With r²SCAN, we obtain for AgHfO₅V (C2/c) (remark: doubtful: it relaxed to a cell whose proportions differ from the given one's by over 8%) a calculated minimum direct band gap of 2.388 eV.

Calculations on GeSSnTe (Cm) with TASK yield a calculated minimum direct band gap of 0.371 eV.

With HSE06, we obtain for Co2SbAsS2 (P21) (+1% uniaxial strain along [001]) a calculated minimum direct band gap of 1.815 eV, an E_strained − E_unstrained of 1.390 meV atom⁻¹ and a σ_uniaxial (tensile > 0) of 2.873 GPa.

Calculations on BaO₈S₂Sr (R3̄) (in the BaSrSe₂O₈ lattice) with MS-PBEl yield a calculated minimum direct band gap of 6.082 eV.

With PBE0-1/3, we obtain for pseudocubic P₄Si₃ (P4̄3m) (+1.5% isotropic strain within the (110) plane) a calculated minimum direct band gap of 2.160 eV.

With r2SCAN+rVV10, we obtain for BeSe (P-3m1) a calculated minimum direct band gap of 4.715 eV. When BeSe (zincblende, F-43m) is measured, the smallest direct gap is 5.5 eV (direct gap at zone centre).

Calculations on AgInSe₄Zn₂ (I4̄2m) (-4.5% isotropic strain within the (001) plane) with r²SCAN yield a calculated minimum direct band gap of 0.836 eV.

With HSE06, we obtain for InNbO₄ (indium orthoniobate) (I4₁/a) (in the BiNbO₄ lattice) a calculated minimum direct band gap of 3.726 eV.

Calculations on AlAsIn₄Sb₄ (R3m) with HISS yield a calculated minimum direct band gap of 0.403 eV and a hole eff. mass (directional harmonic avg.) of 0.105 m0.

Calculations on Cu2CrS4 (P-42m) with rVV10 yield a calculated minimum direct band gap of 0.405 eV.

Calculations on BaSbO3 (R-3) (-1.5% biaxial strain in the (11-20) plane) with GW (G₀W₀@r2SCAN) yield a calculated minimum direct band gap of 2.926 eV. In experiments on unstrained BaSbO3 (breathing-distorted cubic perovskite, Fm-3m), the smallest direct gap is 2.54 eV (powder, 300 K, diffuse reflectance spectroscopy).

With PBE0, we obtain for K₂O (dipotassium monoxide) (Pnma) a calculated minimum direct band gap of 4.412 eV.

With N12, we obtain for Se₂Sr₃Te (P3̄m1) a calculated minimum direct band gap of 2.279 eV.

Calculations on AlH₆NaSr (F4̄3m) with r²SCAN yield a calculated minimum direct band gap of 3.182 eV.

With HSE06, we obtain for LiNiScSi (F4̄3m) a calculated minimum direct band gap of 1.391 eV.

Calculations on Au2AlGaS4 (I-4) with DD-RSH-CAM yield a calculated minimum direct band gap of 1.825 eV.

Calculations on BrCd₃I₂P (Pm) with LDA yield a calculated minimum direct band gap of 1.098 eV.

With HSE06, we obtain for Cu₂HfRb₂S₄ (C222) (+1.5% uniaxial strain parallel to [001]) a calculated minimum direct band gap of 3.503 eV, an E_strained − E_unstrained of 1.048 meV atom⁻¹ and a σ_uniaxial (tensile > 0) of 0.897 GPa.

Calculations on GeTe₄Zn₂ (I4̄2m) with GGA-PBEsol yield a calculated minimum direct band gap of 0.710 eV.

With evGW@r2SCAN, we obtain for Al₃As₄GaIn₂P₂ (Cm) (at 4 gigapascals) a calculated minimum direct band gap of 1.622 eV.

With AM05, we obtain for Lu2CrO6 (I-42m) (+1.5% shear strain between [110] and [001]) a calculated minimum direct band gap of 2.450 eV.

With HSE06, we obtain for alpha-caesium antimony chloride (P3̄m1) a calculated minimum direct band gap of 3.197 eV. As measured, Cs3Sb2Cl9 (orthorhombic beta phase, Pnma) has an optical gap of 2.98 eV (UV-vis diffuse reflectance).

Calculations on AuO₂Sr (C2/m) with HSE06 yield a calculated minimum direct band gap of 3.095 eV.

With DD-RSH-CAM, we obtain for GeMg₂N₄Sn (Pmn2₁) (uniaxial ε_[100] = -1.5%, ε⊥ = 0) a calculated minimum direct band gap of 3.436 eV.

Calculations on Cu₂ZnSiS₄ (CZSiS) (Pc) (+2.4% biaxial (100) strain at constant perpendicular cell length) with DD-r2SCANH yield a calculated minimum direct band gap of 3.042 eV. In the lab, unstrained Cu2ZnSiS4 (wurtz-stannite, Pmn21) shows a smallest direct gap of 3.32 eV (300 K).

Calculations on Hg₃MgS₂Se₂ (Cmm2) with GGA-PBEsol (remark: doubtful: the gap is so narrow that the bands may be crossed or inverted) yield a calculated minimum direct band gap of 0.099 eV.

With DD-RSH-CAM, we obtain for AsBrS (P2₁/m) a calculated minimum direct band gap of 2.141 eV.

Calculations on Cu₂Lu₂S₃Se₃Sr₂ (Cm) (-1.5% uniaxial strain parallel to [010]) with HSE03+SOC yield a calculated minimum direct band gap of 1.959 eV.

Calculations on BeSeTe₂Zn₂ (P6₃mc) (in the BeZn₂STe₂ lattice) with PBE0 yield a calculated minimum direct band gap of 2.563 eV.

Calculations on Be₂SnTe₅Zn₂ (Imm2) with HSE06 yield a calculated minimum direct band gap of 1.523 eV.

Calculations on AgBr₂Rb (P4/nmm) with LDA yield a calculated minimum direct band gap of 1.587 eV.

Calculations on YGa4AlAs6 (P3m1) with r2SCANh yield a calculated minimum direct band gap of 1.362 eV.